BaCO3 (space group R3m) by HSE06 => calculated direct band gap 6.265 eV
Hf$_2$PtNiGe$_2$ (hafnium platinum nickel germanide) (space group P$\bar{4}$m2), under biaxial strain of -1% in the (001) plane by GW (G₀W₀@PBE) => calculated direct band gap 0.986 eV
WS2 (space group R3m), at 3 GPa by r2SCAN+rVV10 => calculated direct band gap 2.082 eV [lab value: WS2 (3R, R3m) at ambient pressure: smallest direct gap 2.06 eV (77 K, A exciton transition energy, exciton binding not added)]
MgZnO$_2$ (magnesium zinc oxide) (space group P$\bar{4}$m2), under biaxial strain of -1.6% in the (110) plane by HSE06@PBE => calculated direct band gap 3.593 eV [lab value: MgZnO2 (alloy, P63mc): band gap 4.5 eV (film)]
cubic Ag$_2$O (space group Pn$\bar{3}$m) by PBE0 => calculated direct band gap 1.977 eV [lab value: band gap 1.46 eV (p-type)]
Li$_2$BiAsF$_{12}$ (space group P$\bar{1}$), under biaxial strain of +1.6% in the (001) plane by PBEsol => calculated direct band gap 2.512 eV
WMoTe$_4$ (tungsten molybdenum telluride), atomically thin sheet, in-plane strain: +1.2%, biaxial by PBEsol => calculated direct band gap 1.087 eV
SbYS$_3$ (space group R3c), pressure: 0.5 GPa by HSE06@PBE => calculated direct band gap 1.712 eV
Mg2ZrSnO6 (space group I4/m) by PBEsol => calculated direct band gap 2.187 eV
sinoite (Si$_2$N$_2$O), [001] axis strained by +2%, remaining dimensions unchanged by PBEsol+D3 => calculated direct band gap 4.845 eV
CdZnSeTe (space group R3m), under biaxial strain of -0.8% in the (0001) plane by HSE06@PBE => calculated direct band gap 1.381 eV
In$_3$GaSe$_3$S (space group P3m1), under biaxial strain of +3% in the (0001) plane by r2SCAN+D4 => calculated direct band gap 0.317 eV
scotlandite (PbSO$_3$), +2% uniaxial strain parallel to [001] by HSE06@PBE (remark: doubtful: the step to a band edge, which was taken from another method's bands, may not hold here) => calculated direct band gap 4.394 eV
WSeS, atomically thin sheet by PBEsol => calculated direct band gap 1.651 eV
KF (potassium fluoride) (space group Fm$\bar{3}$m), +1.5% uniaxial strain parallel to [111] by HSE06@PBE => calculated direct band gap 8.363 eV [lab value: unstrained KF (Fm-3m): band gap 11.0 eV]
Tl$_2$InGaSe$_4$ (thallium indium gallium selenide) (space group I$\bar{4}$2m), +1.5% uniaxial strain parallel to [001] by HSE06@PBE => calculated direct band gap 1.210 eV
Zn$_2$SnGeO$_6$ (space group R3), under biaxial strain of -2% in the (0001) plane by rVV10+U => calculated direct band gap 2.202 eV
Ga$_2$TeSe (space group P$\bar{6}$m2) by PBE+D3(BJ) => calculated direct band gap 0.168 eV [lab value: GaTe0.5Se0.5 (alloy, monoclinic, C2/m): band gap 1.8 eV (nanostructure, photoluminescence)]
CSi$_2$O$_6$ (space group C222) by HSE06 => calculated direct band gap 8.054 eV
antifluorite Mg2Sn (space group Fm-3m) by HSE06 => calculated direct band gap 2.052 eV [lab value: smallest direct gap 1.2 eV]
Hf2SrBaO6 (space group P4/mmm), (001) biaxial strain, ε∥ = +3%, ε⊥ = 0 by r2SCAN => calculated direct band gap 4.324 eV
Y4GaN5 (space group R-3m), on the lattice of Sc4GaN5 by LDA (remark: doubtful: the gap is so narrow that the bands may be crossed or inverted) => calculated direct band gap 0.450 eV
rhombohedral Cr2S3 (space group R-3) by HSE03 => calculated direct band gap 1.140 eV, maximum spin magnetic moment on a single atom 2.745 Bohr magnetons [lab value: band gap 0.98 eV (powder, UV-Vis absorption), ordered moment 1.82 μB (β, for Cr, 4.2 K, Cr III site)]
CdZn$_3$S$_2$Se$_2$ (space group P3m1), pressure: 8 GPa by HSE06@PBE => calculated direct band gap 1.870 eV
CdHgTe$_2$ (cadmium mercury telluride) (space group P$\bar{4}$m2) by HSE06 => calculated direct band gap 0.577 eV
cubic perovskite LaAlO$_3$, (111)-plane biaxial strain: +4.5%, cell clamped out of plane by HSE06 => calculated direct band gap 4.680 eV [lab value: unstrained LaAlO3 (R-3c): band gap 5.6 eV (single crystal, optical measurement)]
Li$_5$Cl$_4$Br (space group Immm), pressure: 7.5 GPa by PBE0@PBE => calculated direct band gap 8.256 eV
CsAuTe (cesium gold telluride) (space group Pmma), under biaxial strain of -2.4% in the (001) plane by HSE06@PBE => calculated direct band gap 1.712 eV
AgAuF$_4$ (silver gold fluoride) (space group I4/mcm), at the lattice parameters of NaAuF$_4$ by PBE => calculated direct band gap 0.956 eV
cubic perovskite CaSnO$_3$ (space group Pm$\bar{3}$m) by PBE0 => calculated direct band gap 5.311 eV
Al$_2$SeS, atomically thin sheet, at the lattice parameters of Ga$_2$SeS by HSE06@PBE => calculated direct band gap 3.533 eV
LaYAl2O6 (space group I-42m), -1.5% uniaxial strain along [001] by HSE06 => calculated direct band gap 5.319 eV